Computed values

We ran HSE06@PBE on the (010) surface of InGaN2 in Pmc21 (11.7 Å film) and found that its theoretical smallest direct gap is 1.429 eV. Measurements on In0.5Ga0.5N (alloy, wurtzite, P63mc) find a band gap of 1.75 eV (film, 295 K, optical absorption).
When a sheet of In4Se3S in Cm (2 layers) is calculated with HSE06@PBE, the theoretical smallest direct gap is 1.833 eV.
We ran HSE06@PBE on a 2D slab of ordered GaSe₀.₈₇₅S₀.₁₂₅ in Cm (number of layers: 2) and found that its theoretical smallest direct gap is 2.284 eV.
When the (11-20) surface plane of ordered AlP₀.₅As₀.₅ in R3m (film thickness 11.8 Å) is calculated with HSE06@PBE, the theoretical smallest direct gap is 2.209 eV.
When ordered W₀.₅Mo₀.₅Se₁.₅Te₀.₅ in Pmn2₁ is calculated with r2SCAN+rVV10, the theoretical smallest direct gap is 1.028 eV.
When pyrite PtP₂ is calculated with PBE, the theoretical smallest direct gap is 1.597 eV.
We ran PBEsol on SiO₂ in C222₁ and found that its theoretical smallest direct gap is 5.688 eV. In experiments on SiO2 (P42/mnm), the optical gap is 8.75 eV (single crystal, 290 K, optical absorption threshold).
We ran r2SCAN on the (110) surface plane of zinc-blende CdSe (film thickness 11.0 Å) and found that its theoretical smallest direct gap is 1.605 eV. Measurements on bulk CdSe (sphalerite, F-43m) find a band gap of 1.7 eV (300 K, direct).
We ran HSE06@PBE on a 2D slab of Hf₂ZrS₄Te₂ in C2/m (number of layers: 2) and found that its theoretical smallest direct gap is 1.770 eV.
We ran PBE0@PBE on ordered Cd₀.₅Zn₀.₅ClBr in Cm and found that its theoretical smallest direct gap is 5.289 eV.
When a 2D slab of InTe in P-6m2 (number of layers: 3) is calculated with GLLB-SC, the theoretical smallest direct gap is 1.286 eV. When InTe (P63/mmc) is measured, the band gap is 1.8 eV (film, 2 layers, scanning tunnelling spectroscopy).
We ran HSE06@PBE on wurtzite ZnO in P63mc and found that its theoretical smallest direct gap is 2.466 eV. When it is measured, the band gap is 3.37 eV (powder, 10 K, photoluminescence).
When the (110) surface plane of diamond (C) (3.8 Å film with H-terminated surfaces) is calculated with LDA, the theoretical smallest direct gap is 2.792 eV. Experiment gives bulk C (diamond, Fd-3m) a smallest direct gap of 7.4 eV (298 K).
When a (110) surface slab of AlP (~10 Å thick, outermost P replaced by As) is calculated with HSE06@PBE, the theoretical smallest direct gap is 1.997 eV.
When the (10-10) surface plane of 2H-SiC in P6₃mc (8.0 Å film with H-terminated surfaces) is calculated with LDA, the theoretical smallest direct gap is 3.087 eV. Experimentally, bulk SiC (3C, F-43m) has a smallest direct gap of 6.0 eV (298 K).
When the (100) surface plane of theta-Al₂O₃ in C2/m (film thickness 17.4 Å) is calculated with WC, the theoretical smallest direct gap is 4.370 eV. As measured, bulk Al2O3 (sapphire, R-3c) has a band gap of 9.25 eV.